Calculated properties

Cs9Ni8O17 (space group C2/m)
functional: r2SCAN
ΔEf: -1.29 eV per atom

Bi2O2Se (space group P-3m1)
functional: HSE06+D3
ΔEf: -0.92 eV per atom
expt.: Bi2O2Se (I4/mmm): formation enthalpy = -438 kJ/mol, or -0.907 eV per atom (give or take 0.035, at 298 K, from decomposition pressures)

LaSb3Se6 (space group Pmc2_1)
functional: r2SCAN+D4
ΔEf: -0.77 eV per atom

KLaSiSe4 (space group P2_1)
functional: r2SCAN
ΔEf: -1.51 eV per atom

VOF3 (space group Imm2)
functional: r2SCAN+D4
ΔEf: -2.87 eV per atom

LiTa3N4 (space group Pnnm)
functional: r2SCAN
ΔEf: -1.37 eV per atom

FeRhIr (space group P4mm)
functional: r2SCAN
ΔEf: -0.10 eV per atom

ThCo3 (space group R-3m)
functional: r2SCAN
ΔEf: -0.04 eV per atom

K2LiRh (space group Fm-3m)
functional: r2SCAN
ΔEf: 0.68 eV per atom

Li2ScTl (space group R-3m)
functional: r2SCAN
ΔEf: -0.26 eV per atom

AcAsTe (space group Pnma)
functional: PBE
ΔEf: -1.27 eV per atom

In2AlP3 (space group I-4m2)
functional: HSE06
ΔEf: -0.46 eV per atom

FeAlO2(OH)2 (space group Fdd2)
functional: r2SCAN+U
ΔEf: -1.98 eV per atom

Mg3Sc2Si3O12 (space group P2_1/c)
functional: r2SCAN
ΔEf: -3.26 eV per atom

Ni2MnS3 (space group P6_3/mmc)
functional: r2SCAN+rVV10
ΔEf: -0.70 eV per atom

Ba2YFe3O8 (space group P4/mmm)
functional: r2SCAN+U
ΔEf: -2.56 eV per atom